Calculations on TlCs<sub>2</sub>Cl<sub>5</sub> (#107) with TM yield a median optical transition energy of 8.719 eV.
Calculations on gahnite (zinc aluminate) (under uniaxial strain of +1% in the [110] direction, other dimensions fixed) with LAK (remark: doubtful) yield an orientationally averaged effective hole mass (harmonic average) of 1.129 m_e.
With DFT-PBEsol, we obtain for ordered Ca<sub>2</sub>Cu<sub>4</sub>Si<sub>0.5</sub>Ge<sub>0.5</sub>As<sub>3</sub> (#121) a heat of formation of -0.52 eV per atom.
With vdW-DF-cx, we obtain for CoPtCu5 (Cm) (-1% biaxial strain in the (001) plane) a magnetization M of 0.22 μ_B/atom.
With MACE-MPA-0 (machine-learned potential), we obtain for Rh<sub>3</sub>Mn<sub>2</sub>Ge (#164) (under an applied pressure of 6 GPa) a Voigt–Reuss–Hill shear modulus of 72.20 GPa, an aggregate Young's modulus Y (VRH) of 196.7 GPa, an elastic constant C<sub>11</sub> of 361.7 GPa, an elastic constant C<sub>12</sub> of 193.9 GPa, an elastic constant C<sub>13</sub> of 161.1 GPa and an elastic constant C<sub>33</sub> of 383.5 GPa.
In experiments on C26H18N4Ni (Cmc21) at ambient pressure, the volume is 9.38 Å³/atom (150 K, diffraction). Calculations on C<sub>26</sub>H<sub>18</sub>N<sub>4</sub>Ni (#36) (under an applied pressure of 4.5 GPa) with r²SCAN+rVV10 yield a volume of 7.7 Å³ per atom.
With DFT-PBEsol, we obtain for Pd8Sn3 (C2/m) (remark: doubtful: the average over energy may be far from the value at the Fermi level itself, and can even change the other way) a density of states within about 0.4 eV of the Fermi energy of 0.431 states/eV per atom.
With DFT-PBEsol, we obtain for AlNbN (#129) a volume of 12.4 Å³ per atom.
In experiments on AlH3 (R-3c) at ambient pressure, the optical gap is 3.72 eV (powder, UV-vis diffuse reflectance absorption edge). With HSE06@PBE, we obtain for AlH3 (R-3c) (at 20 GPa) a computed lowest direct band-gap energy E<sub>dir</sub> of 4.791 eV.
Calculations on Nb2Mo5 (C2/m) (+3% biaxial strain in the (001) plane) with DFT-HSE06 yield a density of states within about 0.2 eV of the Fermi energy of 0.436 states/eV per atom, a strain energy of 39.31 meV per atom and an average in-plane normal stress (+ tensile, − compressive) of 12.34 GPa.
With r²SCAN+D3(BJ)-ATM, we obtain for TaRuW2Mo2 (I4/mmm) a density of states within about 0.4 eV of the Fermi energy of 0.899 states/eV per atom.
With DFT-r2SCAN, we obtain for ordered Cd<sub>0.5</sub>Zn<sub>0.5</sub>Se<sub>0.5</sub>Te<sub>0.5</sub> (#25) a Voigt–Reuss–Hill shear modulus of 19.84 GPa, an aggregate Young's modulus Y (VRH) of 52.65 GPa, a Hill-averaged Poisson ratio of 0.327, a longitudinal sound velocity v<sub>l</sub> (polycrystalline) of 3.711 km s⁻¹ and a speed of sound (shear waves, polycrystal) of 1.882 km s⁻¹.
With HSEsol, we obtain for ZnPtRhTi (#119) a density of states within about 0.4 eV of the Fermi energy of 0.411 states/eV per atom.
Calculations on MoNb<sub>2</sub>O<sub>8</sub> (#12) with PET-OMAD-S (machine-learned potential) yield a Voigt–Reuss–Hill shear modulus of 56.98 GPa, an aggregate Young's modulus Y (VRH) of 155.5 GPa, a Hill-averaged Poisson ratio of 0.365, a longitudinal sound velocity v<sub>l</sub> (polycrystalline) of 7.722 km s⁻¹, a speed of sound (shear waves, polycrystal) of 3.563 km s⁻¹ and an elastic Debye temperature θ<sub>D</sub> of 498.4 K.
With MACE-MPA-0 (machine-learned potential), we obtain for Co4PtNi3 (C2/m) (-1.5% biaxial strain in the (100) plane) a volume of 11.5 Å³ per atom.
With optB88-vdW, we obtain for ordered Y<sub>3</sub>Sc<sub>0.5</sub>In<sub>0.5</sub>N<sub>4</sub> (#12) an orientationally averaged effective hole mass (harmonic average) of 0.515 m_e.
With DFT (LDA), we obtain for MnPt<sub>4</sub>Al<sub>5</sub> (#123) a density of states within about 0.2 eV of the Fermi energy of 0.522 states/eV per atom, a spin polarization ratio near the Fermi energy of -16.42 % and a maximum spin magnetic moment on a single atom of 1.875 μ_B.
With DFT-PBEsol, we obtain for Zn<sub>3</sub>BeSe<sub>4</sub> (#215) (-3% uniaxial deformation along [001]) an orientationally averaged effective hole mass (harmonic average) of 0.322 m_e, a strain energy of 3.447 meV per atom and a σ (uniaxial, tension positive) of -1.627 GPa.
With MACE-MPA-0 (machine-learned potential), we obtain for ordered Rb<sub>0.5</sub>Na<sub>2.5</sub>As (#156) a volume of 29.5 Å³ per atom.
Calculations on PbAs2O6 (P-31m) (at 7.5 GPa) with DFT-PBEsol yield a volume of 12.1 Å³ per atom.
Calculations on Fe5Pb (P-3m1) with DFT (LDA) yield a density of states within about 0.2 eV of the Fermi energy of 0.764 states/eV per atom, a spin polarization ratio near the Fermi energy of -23.05 % and a maximum spin magnetic moment on a single atom of 2.457 μ_B.
With DFT-PBEsol, we obtain for MoZrSi<sub>2</sub>C<sub>4</sub> (#156) a crystallographic density D<sub>x</sub> of 4.934 g cm⁻³, a mean nearest-neighbour (NN) spacing of 1.942 Å, a unit-cell edge length a of 3.207 Å, a cell length c of 22.02 Å and an average nearest-neighbor distance at the 4-coordinate Zr site of 2.134 Å.
With DFT-HSE06, we obtain for Au<sub>6</sub>Ag<sub>2</sub>GeSb (#5) a volume of 18.3 Å³ per atom.
With SevenNet-0 (machine-learned potential), we obtain for dialuminum trisulfide (Al<sub>2</sub>S<sub>3</sub>) (#8) a volume of 24.7 Å³ per atom.
With DFT-HSE06, we obtain for YPb<sub>2</sub>SbO<sub>6</sub> (#225) a crystallographic density D<sub>x</sub> of 8.315 g cm⁻³, a mean nearest-neighbour (NN) spacing of 2.186 Å, a unit-cell edge length a of 8.320 Å and an average nearest-neighbor distance at the 12-coordinate Pb site of 2.944 Å.
Calculations on C4F6 (R-3m) with HISS yield a computed band-gap energy of 8.51 eV.
With TASK, we obtain for ZrBaN<sub>2</sub> (#129) (-1.5% uniaxial deformation along [001]) an orientationally averaged effective hole mass (harmonic average) of 0.617 m_e.
With DFT-r2SCAN, we obtain for Ni<sub>2</sub>TiSi<sub>3</sub> (#160) (under an applied pressure of 1.5 GPa) a volumetric strain of -0.883 %.
With MACE-MPA-0 (machine-learned potential), we obtain for Hf3InP (Cmcm) (+2.4% uniaxial strain along [010], other dimensions held) a strain energy of 4.298 meV per atom and a σ (uniaxial, tension positive) of 2.736 GPa.
Calculations on MoCr<sub>4</sub>V<sub>2</sub>Ta (#47) with DFT-r2SCAN yield a volume of 13.1 Å³ per atom.
With SevenNet-0 (machine-learned potential), we obtain for magnesium cobaltite (MgCo<sub>2</sub>O<sub>4</sub>) (#227) a volume of 9.7 Å³ per atom.
With SevenNet-0 (machine-learned potential), we obtain for Ni<sub>4</sub>Fe<sub>5</sub>Si<sub>3</sub> (#44) (remark: without LO-TO splitting) a highest optical phonon frequency at Γ of 344 cm^-1.